LDA (VWN) gives a two-dimensional structure of MoZrTaTe₆ an electronic density of states near the Fermi level (within about 0.2 eV) of 0.627 states/eV per atom and a maximum site-projected spin moment of 0.000 μB.
PET-OMat-S (machine-learned potential) gives cubic perovskite strontium titanium oxide ((110) biaxial strain, ε = +2%) a cell volume per atom of 13 Å³/atom. Experiment gives unstrained SrTiO3 (Pm-3m) a volume of 11.85 Å³/atom (diffraction).